First-principles data

AM05 gives TiTaWAl (F-43m) (remark: doubtful: the average over energy may be far from the value at the Fermi level itself, and can even change the other way) a density of states N(E) averaged over approximately EF ± 0.2 eV of 0.358 states/eV per atom. r2SCAN predicts that SrAuIn2Ge (I4mm) has a lattice constant a of 4.551 Å, a unit-cell edge length c of 11.89 Å, a density of 7.915 g/cm^3 and a ⟨dNN⟩ of 2.813 Å. r2SCAN predicts that Sr2CaSnTe4 (P2/m, #10) (remark: doubtful) has an average electron effective mass of 0.39 m_e. r2SCAN predicts that In2GaAl2N5 (R3m) has a reciprocal of the direction-averaged inverse hole effective mass of 0.480 m_e. BLYP predicts that NaCu2VSe4 (P-42m, #111) has a calculated direct band gap of 0.788 eV. r2SCANh gives wurtzite BP (+3% uniaxial strain along [11-20]) a calculated energy band gap of 1.33 eV. In experiments on unstrained BP (F-43m), the band gap is 2.0 eV (298 K). AFQMC predicts that Ba2CdH6 (Fm-3m, #225) has an energy of cohesion of 2.452 eV atom⁻¹. HSE06 gives NaYIn2Br6 (R3, #146) (+1.8% shear strain between [0001] and [11-20]) a calculated direct band gap of 4.337 eV, an E_strained − E_unstrained of 0.210 meV atom⁻¹ and a shear stress of 0.103 GPa. r2SCAN predicts that MgIr2Sn2 (P-3m1, #164) has a density of states N(E) averaged over approximately EF ± 0.2 eV of 0.376 states/eV per atom. PBEsol gives K2MgCl2I2 (I4/mmm, #139) a reciprocal of the direction-averaged inverse hole effective mass of 1.026 m_e, a Hill shear modulus of 9.51 GPa, a VRH Young's modulus of 24.39 GPa, a C11 of 40.59 GPa, a C12 of 14.68 GPa and a C13 of 8.17 GPa. r2SCAN+rVV10 predicts that Sc3Co6CdIn2 (C2/m) has a formation enthalpy of -0.05 eV atom⁻¹. PET-OMat-S (machine-learned potential) gives Mg2CoZn2Cd (C2/m, #12) a bulk elastic modulus of 73 GPa. WC predicts that MgHgO2 (R-3m, #166) has a formation enthalpy of -1.64 eV atom⁻¹. MS-PBEl gives MoRu3 (P63/mmc) (remark: doubtful: it includes the strain energy of another functional's geometry) a formation enthalpy of -0.06 eV atom⁻¹. LDA gives InAl2P2As (I-4m2, #119) (-2.4% uniaxial strain along [110]) a calculated energy band gap of 1.20 eV. PBEsol predicts that Cs2H2FCl3 (Fmm2, #42) (+2.4% uniaxial strain along [100]) has an E_strained − E_unstrained of 0.701 meV atom⁻¹ and a uniaxial normal stress (compression negative) of 0.347 GPa. MS1 gives NbMoN2 (Pmc21) a density of states N(E) averaged over approximately EF ± 0.2 eV of 0.404 states/eV per atom. r2SCAN+D3(BJ) predicts that CdI2-type NiO2 has a lowest zone-center optical phonon frequency (negative if imaginary) of 532.8 cm^-1. r2SCAN gives NbAl2Mn3 (P4/mmm, #123) a net magnetic moment μ of 1.36 μB per atom. PBEsol gives Ag2SnH6 (P-3m1, #164) (remark: doubtful: the cell is unstable against strain in DFT) a C11 of -80.74 GPa, a C12 of 110.6 GPa, a C13 of 15.21 GPa, a C33 of 27.67 GPa and a C44 of -6.77 GPa. WC gives Cu2SnO2 (C2/c) (remark: doubtful) a reciprocal of the direction-averaged inverse hole effective mass of 0.900 m_e. PBEsol gives Cu2SnSb (R-3m) a C44 of 23.12 GPa. r2SCAN predicts that cubic CaZrF6 (Fm-3m, #225) has a lowest zone-center optical phonon frequency (negative if imaginary) of 18.75 cm^-1, an average ε∞ of 1.898, a static refractive index n(0) averaged over directions of 1.378 and an optical anisotropy Δn (ne − no) of 0.000. MS-B86bl predicts that Cu3Au-type Pt3In has a calculated energy band gap of 0.00 eV. In experiments on it, the band gap is 0 eV (Cu3Au type, a metal, no gap). PBEsol predicts that CuIn4AlSe8 (P-42m, #111) has a volume of 26.6 Å^3/atom. optB88-vdW gives InGaS3 (P21/m, #11) (on the lattice of InGaSe3) a calculated direct band gap of 0.785 eV. Experiment gives unstrained InGaS3 (P61) a band gap of 2.73 eV (imaging spectroscopic ellipsometry). Stillinger-Weber (force field) predicts that HgZn5S3Se3 (P3m1, #156) has a lowest zone-center optical phonon frequency (negative if imaginary) of 34.42 cm^-1. BLYP gives SrCu4Ag (F-43m, #216) a volume of 17.7 Å^3/atom. HSE06 gives SrPdPt2O6 (Cmmm) (+4.5% biaxial strain in the (100) plane, other dimensions held) an E_strained − E_unstrained of 62.67 meV atom⁻¹ and a mean in-plane stress (negative in compression) of 16.68 GPa. vdW-DF-cx predicts that 1T-TaSe2 has a volume of 21.3 Å^3/atom. When TaSe2 (P63/mmc) is measured, the volume is 21.58 Å³/atom (diffraction). PBEsol predicts that Ca4Zn2NiRu3 (Cm, #8) has a bulk elastic modulus of 81 GPa. MACE-MPA-0 (machine-learned potential) predicts that Sr4Ga6O12Te (I-43m, #217) has a formation enthalpy of -2.34 eV atom⁻¹.